MgCdSn4O6 (space group Pm), +2% biaxial strain in the (001) plane
functional: DSH
calculated smallest direct gap: 1.925 eV

TiS2 (space group R-3m, No. 166), pressurized to 1 GPa
functional: HSE06+D3(BJ)
calculated smallest direct gap: 1.199 eV

Cd2PbSSe2 (space group P3m1, No. 156), same cell size and shape as PbGe2SSe2
functional: DFT-HSE06
calculated smallest direct gap: 1.752 eV

trigonal Se (space group P3121), +4.5% shear strain between [11-20] and [0001]
functional: mBJ
remark: doubtful: the result may owe much to the strain of another method's geometry
calculated smallest direct gap: 1.937 eV
experimental value: unstrained Se (P3221): smallest direct gap 1.95 eV (at an unstated temperature)

TaCsN2O8 (space group C2/m, No. 12)
functional: DFT-HSE06
calculated smallest direct gap: 3.622 eV
median energy of the optical transitions: 10.61 eV

ZnK2GeSe4 (space group P4/nbm, No. 125)
functional: B3LYP
calculated smallest direct gap: 2.746 eV

C14H18Au2Cl4N2 (space group C2/m, No. 12), (001) plane strained biaxially by -0.75%
functional: HSE06+D3
calculated smallest direct gap: 2.705 eV
energy relative to the unstrained cell: -0.019 meV/atom
mean in-plane stress, positive in tension: -0.235 GPa

Al4Ga3P6As (space group R3m, No. 160), (0001) plane strained biaxially by +3.6%
functional: ωB97X
remark: doubtful: the result may have an error that comes from the set-up or the analysis
calculated smallest direct gap: 9.713 eV